Calculations on NbAcRa2O6 (space group R3, no. 146) with r2SCANh yield a net magnetic moment of 0.00 μB/atom.
With PBE, we obtain for CoV3B4 (space group Immm, no. 71) a volume of 9.6 Å³/atom.
Calculations on cadmium pyroborate (space group P-1, no. 2) with r2SCANh yield a calculated least direct gap of 4.11 eV, a density of 5.18 g/cm³ and an energy above competing phases of -5 meV/atom.
With r2SCAN, we obtain for AlPt2Ca2H2 (space group C2/c, no. 15) (no spin) a density of 6.35 g/cm³, a cohesive energy of 4.24 eV/atom and a states at Fermi level of 0.22 per eV per atom.
Calculations on YScSe3 (space group Fddd) with r2SCAN+rVV10 yield a density of 4.75 g/cm³, an energy above competing phases of 25 meV/atom and a cohesive energy of 5.39 eV/atom.
Calculations on silver hexathiohypodiphosphate (space group P-1, no. 2) with r2SCAN+D4 yield a calculated band gap of 1.82 eV.
With HSEsol, we obtain for Ra2SnBr3Cl3 (space group P21/c) a net magnetic moment of 0.00 μB/atom.
In experiments on Cu2FeSnSe4 (I-42m), the band gap is 1.1 eV (film, optical transmission). With r2SCAN, we obtain for copper iron tin selenide (space group I-42m, no. 121) a calculated least direct gap of 0.43 eV.
Calculations on LiTc (space group P-6m2) with r2SCAN yield a net magnetic moment of 0.00 μB/atom.
Calculations on RbCoO2 (space group Pca21) with r2SCAN+U yield a largest atomic moment of 2.66 μB, a magnetisation of 0.00 T and a lead of parallel spins over the best other order of -122 meV per magnetic atom.
With PBE, we obtain for MnKSe2 (space group I-4m2, no. 119) a density of 3.87 g/cm³, an energy above competing phases of 111 meV/atom, a cohesive energy of 3.19 eV/atom and a states at Fermi level of 0.44 per eV per atom.
Calculations on Pd2MnNaO6 (space group C2/m, no. 12) with r2SCAN+U yield a volume of 13.3 Å³/atom.
As measured, RbFeO2 (Pbca) has an ordered moment of 3.925 μB (for Fe, neutron powder diffraction). With r2SCAN+U, we obtain for rubidium ferrite (space group R-3c, no. 167) a largest atomic moment of 3.66 μB, a magnetisation of 0.00 T and a lead of parallel spins over the best other order of -343 meV per magnetic atom.
Calculations on Co4Sb3As9 (space group R3, no. 146) with PBE yield a density of 6.93 g/cm³, a cohesive energy of 3.67 eV/atom and a states at Fermi level of 0.00 per eV per atom.
With r2SCAN, we obtain for Cu4Mg3Sc (space group Im-3m, no. 229) a volume of 15.8 Å³/atom.
Calculations on Ag3BO3 (space group R32) with HSE06 yield a calculated band gap of 0.00 eV.